Calculated properties

According to DFT-LDA, In2BP2As in I-4m2 has a compression modulus of 86 GPa.

According to PET-OMAD-S (machine-learned potential), Pb2ZnTe3 in P-3m1 has a compression modulus of 45 GPa.

At the DFT (PBEsol) level, KAg₃Cl₄ (potassium silver chloride) in Pm3̄m shows a compression modulus of 43 GPa.

At the DFT (PBEsol) level, wurtzite ZnS in P63mc shows a compression modulus of 79 GPa. Experimentally, it has a bulk modulus of 76.4 GPa (single crystal).